DFT results

1. the reaction MoO(CH3)Cl2* → MoOCl2* + CH3* on Mo(110): optB88-vdW//rev-vdW-DF2 (remark: this method puts whole depositions too far uphill; a bond is so stretched that an adsorbate may be little more than its pieces) reaction energy relative to isolated adsorbed species, without coadsorbate interactions -0.39 eV
2. Na2AuSn3 (P63/mmc, no. 194): r2SCAN length of lattice vector a 9.668 Å, c 7.578 Å [observed: a = 9.585, c = 7.516 Å (single crystal, single-crystal X-ray diffraction)]